Calculated properties

rock-salt ZrS (Fm-3m) by r²SCAN → average volume per atom 17.8 Å³/atom [experiment: ZrS (P4/nmm): volume 19.88 Å³/atom (diffraction)]
Mg2Rh (I4/mmm) by r2SCAN+rVV10 → average volume per atom 16.7 Å³/atom
Hg3In2Se5S (R3) by r2SCAN+rVV10 → average volume per atom 28.1 Å³/atom
orthorhombic praseodymium thorium arsenide (PrTh$_3$As$_4$) (Cmmm) by r2SCAN+rVV10 → average volume per atom 27.1 Å³/atom
PrIr2Zn4 (P42/mnm) by r2SCAN+rVV10 → average volume per atom 16.8 Å³/atom
GAG garnet by BEEF-vdW → average volume per atom 11.5 Å³/atom
AgAlSnSe4 (I-4) by r²SCAN → average volume per atom 27.5 Å³/atom
monoclinic yttrium beryllium bromide (Y$_4$BeBr$_5$) (C2/m) by r2SCAN+rVV10 → average volume per atom 27.8 Å³/atom
orthorhombic magnesium tungsten nitride (Mg$_3$WN$_4$) (Pmn2$_1$) by HSE06 → average volume per atom 12.8 Å³/atom
monoclinic Pr$_3$Si$_2$O$_7$Cl$_3$ (P2$_1$) by r2SCAN+rVV10 → average volume per atom 15.8 Å³/atom [experiment: volume 15.72 Å³/atom (diffraction)]
CdAu5Ce (I-4m2) by r²SCAN → average volume per atom 20.3 Å³/atom
trigonal barium silver sulfide (BaAg$_2$S$_2$) (P$\bar{3}$m1) by r²SCAN → average volume per atom 24.1 Å³/atom [experiment: volume 23.97 Å³/atom (diffraction)]
In2SnS (I-42d) by r2SCAN+rVV10 → average volume per atom 30.5 Å³/atom
trigonal copper aluminum arsenide (CuAl$_{35}$As$_{36}$) (P$\bar{3}$m1) by PBEsol → average volume per atom 17.9 Å³/atom
tetragonal spinel lithium zinc niobate by r2SCAN+rVV10 → average volume per atom 10.9 Å³/atom [experiment: volume 11.07 Å³/atom (293 K, diffraction)]
orthorhombic In$_4$SeS$_5$ (Pmmn) by r2SCAN+rVV10 → average volume per atom 24.3 Å³/atom
orthorhombic Cu$_2$SiO$_3$ (Cmc2$_1$) by HSE06 → average volume per atom 12.7 Å³/atom
triclinic Ca$_4$AlTi$_3$Si$_4$O$_{19}$F (P$\bar{1}$) by r²SCAN → average volume per atom 11.3 Å³/atom
orthorhombic titanium germanide (Ti$_2$Ge) (Pnma) by r²SCAN → average volume per atom 16.5 Å³/atom
cubic LiGe$_{26}$Te$_{27}$ (Fm$\bar{3}$m) by HSEsol → average volume per atom 25.7 Å³/atom
KV3O8 (P21/m) by r²SCAN → average volume per atom 13.3 Å³/atom
tetragonal barium copper tin oxide (Ba$_{15}$Cu$_{32}$SnO$_{32}$) (I$\bar{4}$m2) by HSE06 → average volume per atom 16.6 Å³/atom
cubic TiVMo$_2$ intermetallic (Fm$\bar{3}$m) by r²SCAN → average volume per atom 14.9 Å³/atom
rhombohedral boron subarsenide (R$\bar{3}$m) by r²SCAN → average volume per atom 9.2 Å³/atom
NdZnAsO (P4/nmm) by HSE06 → average volume per atom 18.6 Å³/atom
triclinic cobalt tin telluride (CoSn$_{15}$Te$_{16}$) (P1) by r2SCAN+rVV10 → average volume per atom 31.3 Å³/atom
tetragonal thallium calcium zinc chloride (Tl$_{24}$CaZn$_7$Cl$_{40}$) (I$\bar{4}$m2) by HSEsol → average volume per atom 27.6 Å³/atom
trigonal magnesium zinc antimonide (Mg$_2$ZnSb$_2$) (P3m1) by r²SCAN → average volume per atom 24.7 Å³/atom
hexagonal hafnium indium antimonide (Hf$_{10}$In$_3$Sb$_3$) (P$\bar{6}$2m) by r2SCAN+rVV10 → average volume per atom 21.5 Å³/atom
InZr2S4 (P2/m) by r2SCAN+rVV10 → average volume per atom 25.1 Å³/atom
monoclinic Y$_4$Al$_2$O$_9$ (P2$_1$/c) by PBE0 → average volume per atom 13.5 Å³/atom [experiment: volume 13.60 Å³/atom (293 K, diffraction)]
orthorhombic bismuth magnesium scandium oxide (Bi$_{16}$Mg$_7$ScO$_{48}$) (Fmmm) by r2SCANh → average volume per atom 12.7 Å³/atom